* rhombohedral CdSSeZn (R3m): HSE06 hybrid DFT calculated lowest direct bandgap 1.63 eV, volumetric mass density 4.94 g/cm3, formation energy with respect to competing phases 81 meV atom⁻¹; vs experimental value: Cd0.5Zn0.5S0.5Se0.5 (wurtzite, P63mc): band gap = 2.45 eV (film, 300 K, optical transmission)
* monoclinic Al2MgP4Si (Cm): r2SCAN meta-GGA magnetization M 0.00 μB per atom
* orthorhombic B3BeCrNd(001) surface (Cmmm): r2SCAN meta-GGA surface energy per unit area 1.88 J/m²
* cubic BaCaSi (F-43m): r2SCAN+rVV10 atomic volume 36.7 Å3/atom
* triclinic As4B2GeO13Si(001) surface (P1): r2SCAN meta-GGA (remark: may be polar) surface energy per unit area 0.57 J/m²
* ScTaO4 (P-421m): r2SCAN meta-GGA atomic volume 11.8 Å3/atom
* CdGaAsS (R3m): r2SCAN+rVV10 shear modulus μ 30 GPa, Young's modulus (Y) 80 GPa
* Cs4Na4Sb (I4/m), (110) surface: r2SCAN meta-GGA surface energy per unit area 0.08 J/m²
* tetragonal Ge3Nd2Zn5 (P4mm): r2SCAN meta-GGA Allen-Dynes logarithmic average frequency ωln calculated with the r2SCAN functional 11.1 meV, London magnetic penetration depth of the defect-free crystal from r2SCAN 64 nm, r2SCAN superconducting coherence length in the clean limit 187 nm, r2SCAN superconducting gap anisotropy on the Fermi surface 49 %, λ⟨ω²⟩ (r2SCAN) 125 meV²
* tetragonal La3N5Ru (P4/ncc), gap: HSE06, wavelength: 248, period: 100, width: 30, height: 150: r2SCAN+rVV10, with independent particles film n at 248 nm 2.55, thin-film extinction coefficient (k) at λ = 248 nm 1.57
* cubic F3KRuSn3 (Pm-3m): r2SCAN+rVV10 heat of formation -1.67 eV per atom
* GaV3O9 (C2/c): r2SCAN, of the electrons alone, at long wavelengths Δn 0.043, refractive index 1.954
* rhombohedral CPbSc2 (R-3m): DFT (PBEsol) bulk modulus B 93 GPa
* TaW8 (I4/mmm): Eliashberg theory (on r2SCAN's linear response, with PBEsol's spin-orbit correction) γ (r2SCAN, with SOC correction if any) 8.68 mJ/(mol K²), superconducting transition temperature from anisotropic Eliashberg theory in r2SCAN, including any correction for spin-orbit coupling 0.0 K, λe-ph 0.20, Tc (isotropic Migdal–Eliashberg) 0.0 K, λ⟨ω²⟩ (r2SCAN, with any SOC correction) 85 meV², logarithmic moment ω_log of the Eliashberg spectral function at the r2SCAN level, after any spin-orbit correction 19.0 meV
* Heusler alloy GeRu2Ti: r2SCAN meta-GGA Debye sound velocity 4.12 km/s, highest acoustic velocity v_max over all propagation directions 6.75 km/s, minimum sound velocity over all directions 3.60 km/s, characteristic acoustic impedance of the polycrystalline material 64.5 MRayl, κ_min (Cahill, 300 K) 1.13 W/m·K
* tetragonal BiLaOSe2 (P4/nmm): r2SCAN+rVV10 BTE-calculated LTC along the a axis at 300 K using r2SCAN 3.83 W/m·K, lattice thermal conductivity along the b axis at 300 K (BTE, r2SCAN) 3.83 W/m·K, κL,c(300 K) from DFT (r2SCAN) + phonon BTE 0.64 W/m·K, mean free path above which phonons carry half of the heat at 300 K (Boltzmann transport, r²SCAN) 6.9 nm, Tr(κL)/3 of the isotopically pure material at 300 K (BTE, r2SCAN functional) 2.79 W/m·K, Γ_4ph/Γ_total of heat-carrying phonons at 300 K (r2SCAN, BTE) 9.2 %
* TlAg3S2 (P-3m1): r2SCAN meta-GGA heat of formation -0.17 eV per atom; vs experimental value: TlAg3S2 (phase not stated): formation enthalpy = -118 kJ/mol (298 K, EMF)
* rhombohedral MgO3Te (R-3): HSE06+D3 calculated lowest direct bandgap 4.98 eV, volumetric mass density 4.69 g/cm3, formation energy with respect to competing phases 39 meV atom⁻¹
* hexagonal B2Ru3Y (P6/mmm): r2SCAN, at 300 K with vibrations phonon-corrected volume V at 300 K from the r2SCAN meta-GGA 13.20 Å3/atom; vs experimental value: volume = 13.13 Å³/atom (diffraction)
* orthorhombic ScSe5 (Cmcm): r2SCAN+rVV10 volumetric mass density 4.73 g/cm3, formation energy with respect to competing phases 128 meV atom⁻¹, atomization energy per atom 3.65 eV per atom, total density of states (TDOS) at EF 0.22 per eV per atom
* Li4CaLaInTe2 (P4/nmm): r2SCAN meta-GGA (remark: the magnetic order is undecided) magnetization M 0.06 μB per atom
* hexagonal antiperovskite Ba3BiN, carriers: holes: a model fitted to full electron-phonon transport (PBEsol, on bands fitted to HSE06's, with spin-orbit coupling) peak directionally averaged thermoelectric power factor for holes, predicted by a model fit to full matrix elements 8.8 μW/(cm K²)
* hexagonal Nb3O6Sc (P-62m): HSE06 hybrid DFT electronic contribution to the dielectric constant 8.70, frequency of the softest optical mode at the Brillouin-zone center 225 1/cm, maximum phonon frequency ω_max at Γ (with NAC) 745 1/cm
* triclinic AlGe2K3Na2S8 (P-1): r2SCAN meta-GGA volumetric mass density 2.34 g/cm3, formation energy with respect to competing phases 45 meV atom⁻¹, atomization energy per atom 3.61 eV per atom
* HgZn3BeSe5 (P1): HSE06 hybrid DFT calculated lowest direct bandgap 2.19 eV, calculated energy gap including spin-orbit interaction 2.06 eV
* orthorhombic BaO5PdTb2 (Pnma): DFT (PBEsol) volumetric mass density 8.34 g/cm3
* cubic Hg2O7Ta2 (Fd-3m): r2SCANh atomic volume 13.0 Å3/atom
* triclinic SeSi2Te5Tl4 (P-1): r2SCAN+rVV10 volumetric mass density 7.00 g/cm3, formation energy with respect to competing phases 2 meV atom⁻¹, atomization energy per atom 3.17 eV per atom
* Ti3GeC2 (P63/mmc): r2SCAN meta-GGA shear modulus μ 138 GPa, Young's modulus (Y) 332 GPa; vs experimental value: shear modulus = 142 GPa (300 K, ultrasonic pulse echo), Young's modulus = 340 GPa
* hexagonal GaGeSe (P6_3mc): r2SCAN+rVV10 atomic volume 24.1 Å3/atom
* rhombohedral KO6RbTa2 (R3m): r2SCAN meta-GGA magnetization M 0.00 μB per atom
* NiGa (P6/mmm), spin-orbit: if heavy: r2SCAN meta-GGA ρph(300 K) along the most conductive axis 2.84 uOhm cm, ratio of the largest to the smallest principal resistivity 8.93, phonon-limited resistivity at 77 K from the Ziman formula (r2SCAN, including any spin-orbit correction) 0.98 uOhm cm, phonon-limited TCR at 300 K (r2SCAN, including any SOC correction) 0.369 % per K, r2SCAN Drude scattering time τ of electrons at 300 K, including any SOC correction 22.3 fs, Drude plasma energy at the r2SCAN level, with any correction for the spin-orbit interaction 5.61 eV